Formula & Space group & Method & Result & experiment \\
\hline
vacancy-ordered double perovskite Br$_{6}$Cs$_{2}$Sn & - & DFT-r2SCAN & density 4.330 g/cm³; mean distance to the nearest neighbour 2.909 Å; lattice constant a 10.98 Å; mean distance from the Sn site to its 6 nearest neighbours 2.630 Å & a = 10.77 Å (powder, diffraction) \\
ikunolite (Bi$_{4}$S$_{3}$) & - & DFT-PBEsol & density 8.081 g/cm³; mean distance to the nearest neighbour 2.868 Å; lattice constant a 4.156 Å; lattice constant c 38.42 Å; mean distance from the S site to its first shell of neighbours 2.865 Å & density 7.97 g/cm³ (ikunolite), a = 4.15, c = 39.19 Å (diffraction) \\
ordered Ta$_{1.5}$Nb$_{1.5}$Ir & R32, No. 155 & DFT-r2SCAN & density 14.71 g/cm³; mean distance to the nearest neighbour 2.645 Å; lattice constant a 7.275 Å; lattice constant c 8.912 Å; mean distance from the Ta site to its 14 nearest neighbours 2.988 Å & - \\
ordered Hf$_{0.5}$Ti$_{0.5}$Te$_{3}$ & Pm, No. 6 & r2SCAN+D3(BJ) & density 7.322 g/cm³; mean distance to the nearest neighbour 2.845 Å; lattice constant a 5.892 Å; lattice constant b 3.829 Å; lattice constant c 10.07 Å; β of the conventional cell 98.01 ° & - \\